DFT results

Ca4TeSF4 (#12) by SevenNet-0 (machine-learned potential) (remark: without LO-TO splitting) => highest zone-center phonon frequency 300 cm-1
Ga2Al2PN3 (#160) by PET-MAD-S 1.6 (machine-learned potential) (remark: without LO-TO splitting) => highest zone-center phonon frequency 748 cm-1
luzonite (Cu3AsS4), +2% strain applied along the [100] axis by HSE03 => energy relative to the unstrained cell 1.326 meV/atom, uniaxial stress, positive in tension 1.177 GPa
RbSrMg4 (#216), same cell size and shape as BaSrMg4 by HSE06 hybrid DFT (remark: doubtful) => density of states within about 0.2 eV of the Fermi level 0.722 states/eV per atom
SOCl2 (P21/m), at 1 GPa by r2SCAN+D3(BJ) => longest distance from Cl to its first shell of neighbours 2.107 Å, change in volume -8.855 %
AgGa2S3I (#8) by MACE-MPA-0+D3(BJ) (machine-learned potential) => shear modulus (Hill average) 17.69 GPa, Young's modulus (Hill average) 46.66 GPa, Poisson's ratio (Hill average) 0.319, longitudinal speed of sound in a polycrystal 3.808 km/s, transverse speed of sound in a polycrystal 1.965 km/s, elastic Debye temperature 226.0 K
TaZn3 (#221) by r2SCAN+rVV10 => volume 14.6 Å³/atom
WFe3Si2 (#123), +0.75% strain applied along the [100] axis by r2SCAN meta-GGA => density of states within about 0.2 eV of the Fermi level 0.408 states/eV per atom, energy relative to the unstrained cell 0.865 meV/atom, uniaxial stress, positive in tension 3.343 GPa
Cd2SnGeP4 (#82) by DD-RSH-CAM+SOC => calculated smallest direct gap 1.349 eV
pyrite-type SiO2 (#205), P = 6 GPa by r2SCAN meta-GGA => lowest optical phonon at the zone centre (negative if imaginary) 349.5 cm⁻¹, mean electronic relative permittivity 3.703, long-wavelength refractive index (mean over directions) 1.924, birefringence (extraordinary less ordinary index) 0.000; vs measured: SiO2 (amorphous) at ambient pressure: electronic permittivity = 2.15 (high-frequency dielectric constant); SiO2 (phase not stated) at ambient pressure: refractive index = 1.54 (powder, filler pigment), size of the birefringence = 0.009
orthorhombic Sb2Se3 (#62), +2% strain applied along the [001] axis by HSE06+D3 => calculated band gap 1.51 eV; vs measured: unstrained Sb2Se3 (orthorhombic, Pnma): band gap = 1.2 eV (0 K, approximate)
Te (#152), P = 1.5 GPa by DFT-LDA => lowest optical phonon at the zone centre (negative if imaginary) 78.11 cm⁻¹
B5P2AsBi2 (#5), P = 10 GPa by r2SCAN meta-GGA => longest distance from Bi to its first shell of neighbours 2.299 Å, change in volume -6.761 %
BaMoAsO6 (P312) by r2SCAN meta-GGA (remark: without LO-TO splitting) => highest zone-center phonon frequency 737 cm-1
TiPtO4 (#109) by r2SCAN meta-GGA => calculated band gap 1.03 eV
HfNbC2 (R-3m), +3% biaxial strain in the (11-20) plane by DFT-LDA (remark: doubtful: the average over energy may be far from the value at the Fermi level itself, and can even change the other way) => density of states within about 0.2 eV of the Fermi level 0.330 states/eV per atom
SrMgPt2Si2 (#164) by TM => formation energy -0.80 eV/atom
PbSn4SeTe4 (#107) by HISS => calculated smallest direct gap 0.482 eV, hole mass (harmonic mean over directions) 0.095 m_e
Be2PbZnTe4 (#156) by PBEsol+U => calculated smallest direct gap 1.095 eV
WMnNiAl (#216), +3% shear deformation between [001] and [110] by HSE06 hybrid DFT (remark: without LO-TO splitting) => highest zone-center phonon frequency 352 cm-1
ZrRhP (#216) by BLYP => lowest optical phonon at the zone centre (negative if imaginary) 214.5 cm⁻¹
SrPb3S4 (#65) by RS-DDH => calculated smallest direct gap 1.233 eV
hcp Sr (#194) by vdW-DF-cx => volume 48.0 Å³/atom; vs measured: Sr (Fm-3m): volume = 56.32 Å³/atom (diffraction)
Ti2Rh4SiGe (#65) by r2SCAN+SOC => formation energy -0.89 eV/atom
SrCuZn2In (#44) by OFR2 => density of states within about 0.2 eV of the Fermi level 0.526 states/eV per atom
YBiO3 (#148) by r2SCAN meta-GGA => density 7.428 g/cm³, mean distance to the nearest neighbour 2.237 Å, lattice constant a 6.026 Å, lattice constant c 14.75 Å, mean distance from the Y site to its 6 nearest neighbours 2.294 Å
Ir (R-3m) by DFT (PBEsol) => phonon-limited resistivity at 300 K 8.7 μΩ cm; vs measured: Ir (Fm-3m): resistivity = 5.3 μΩ cm (293 K)
MgInAlSe4 (#82) by BLYP => volume 30.0 Å³/atom
Ti4Ga3 (P6/mmm) by r2SCAN meta-GGA => volume 15.6 Å³/atom
Cs4AgAuPAs (#8) by DFT (PBEsol) => calculated band gap 0.78 eV
InAl2P2N (#44) by DFT (PBEsol) (remark: doubtful) => mean electronic relative permittivity 8.963, long-wavelength refractive index (mean over directions) 2.994
MgIn2HfO6 (#146), -4.5% strain applied along the [11-20] axis by r2SCAN meta-GGA => energy relative to the unstrained cell 15.45 meV/atom, uniaxial stress, positive in tension -8.650 GPa